Ge₃SiC₄ (P-6m2), uniaxial strain ∥ [11-20]: -2% by GFN1-xTB (tight binding) (remark: doubtful: it relaxed to a cell whose proportions differ from the given one's by over 8%) -> mean atomic volume 18.2 Å^3/atom
V-Sn compound VSn₂ (Fddd) by BEEF-vdW -> mean atomic volume 20.7 Å^3/atom [experimental value: volume 20.24 Å³/atom (diffraction)]
C18H10Cl2N2 (P21/c) by r2SCAN+D3(BJ) (remark: doubtful) -> electron effective mass 3.67 m0
BeCd₃Se₂Te₂ (Pmm2) by SG4 -> bulk modulus B_0 51 GPa
Pt-Co-Ni compound Pt₃Co₃Ni₄ (P3m1) by EAM (force field) -> bulk modulus B_0 186 GPa
B11 TiAu (P4/nmm), biaxially strained by +3% in the (110) plane by TM -> reflectivity at 589 nm 58.92 %, optical constant n at 589 nm 3.203, imaginary refractive index (589 nm) 3.678, optical constant n at 193 nm 1.503, imaginary refractive index (193 nm) 2.231
C₆H₄BCl₃N₂Se (C2/m) by r2SCAN+D3(BJ) -> mean atomic volume 14.2 Å^3/atom [experimental value: volume 14.43 Å³/atom (296 K, diffraction)]
BaMoSe₃ (barium molybdenum selenide) (Pm-3m) by DFT-r2SCAN -> ΔH_f -1.02 eV/atom
TiNb₃SSe₇ (P3m1) by HSE06+D3(BJ) (remark: doubtful: it includes the strain energy of another functional's geometry) -> ΔH_f -1.02 eV/atom
Sn2BiSbS5 (Cmc21) by SCAN -> calculated energy gap 0.26 eV
TiMnTe4 (P-3m1), +1.5% biaxial strain in the (0001) plane by DFT-HSE06 -> maximum atom-resolved spin moment 3.832 μ_B
As₂O₅ (arsenic(V) oxide) (C2/c) by DFT-PBEsol -> calculated minimum direct energy gap 2.341 eV
InBPAs (Pmn2₁) by DFT-PBEsol -> Debye temperature from elastic constants 408.5 K
Ir₂Ni₄Sn₂C (iridium nickel tin carbide) (P4/mmm) by SCAN+rVV10 -> density of states within about 0.2 eV of the Fermi energy 0.613 states/eV per atom
Sc₃Ti₃FeBiSb (P-62c) by DFT-PBEsol -> ΔH_f -0.48 eV/atom
Co2FeSi (Fm-3m) by DFT-HSE06 -> bulk modulus B_0 218 GPa
BeHgZn₂S₃Se (Cm) by DFT-PBEsol -> mean atomic volume 20.0 Å^3/atom
TiNb₆Ge (titanium niobium germanide) (Amm2) by DFT-r2SCAN -> ΔH_f -0.12 eV/atom
ZrAg₃S₄ (zirconium silver sulfide) (P-43m) by DFT-r2SCAN -> density of states within about 0.2 eV of the Fermi energy 0.816 states/eV per atom, Hill-averaged shear modulus G_H 9.20 GPa, isotropic Young's modulus in the Voigt–Reuss–Hill (VRH) scheme 24.55 GPa, stiffness matrix element C11 54.07 GPa, stiffness matrix element C12 9.98 GPa, stiffness matrix element C44 4.65 GPa
SrAu2GeO4 (I222), -2% uniaxial strain along [010] by DFT-PBEsol (remark: doubtful: the gap is so narrow that the bands may be crossed or inverted) -> calculated minimum direct energy gap 1.041 eV
D03-ordered triiron aluminide, uniaxial [110] strain of +1.5%, laterally clamped by LDA (VWN) -> density of states within about 0.2 eV of the Fermi energy 1.004 states/eV per atom, average electron speed at the Fermi level 2.127 10⁵ m/s, DOS spin polarization near E_F -20.96 %, maximum atom-resolved spin moment 2.298 μ_B [experimental value: unstrained Fe3Al (Fm-3m): ordered moment 1.46 μB (for Fe, Fe II site, average)]
InGaAs₂ (indium gallium arsenide) (P3m1), constrained to the InGaP₂ lattice by DFT-HSE06 -> calculated energy gap 0.99 eV [experimental value: Ga0.5In0.5As (alloy, F-43m): band gap 0.72 eV (polycrystal, 300 K, direct, n = 5e16 to 2.5e18 cm-3, photoconductivity)]
Pt2NiSi3 (R3m), -2% biaxial strain in the (11-20) plane by DFT-PBEsol -> mean atomic volume 15.0 Å^3/atom
Hf2Rh6C (Fm-3m) by DFT-PBEsol -> ΔH_f -0.76 eV/atom